In experiments on BaCrO4 (Pnma), the band gap is 2.63 eV (powder, UV-visible diffuse reflectance).
Task: estimate the DFT-LDA result for BaCrO4 (I41/amd).
Answer: computed widest gap near the Fermi level 2.415 eV and computed gap between filled and empty levels 2.415 eV

Q: What does HSE06 hybrid DFT give for a (110)-oriented tetragonal AgBSe2 surface (I-42d) (8.0 Å thick layer)?
A: The ionization potential is 6.0 eV.

Q: What does r2SCAN meta-GGA give for a (110)-oriented tetragonal Mg4GaSn5 surface (P4/mmm) (9.4 Å thick layer)?
A: The surface energy is 0.4 J/m².

Task: estimate the DFT-LDA result for Ge substituting for As (next to 3 Ir and 6 Zr) in ZrIrAs (P31m) (1 in 9) (remark: doubtful: the average over energy may be far from the value at the Fermi level itself, and can even change the other way).
Answer: density of states within about 0.4 eV of the Fermi level 0.625 states/eV per atom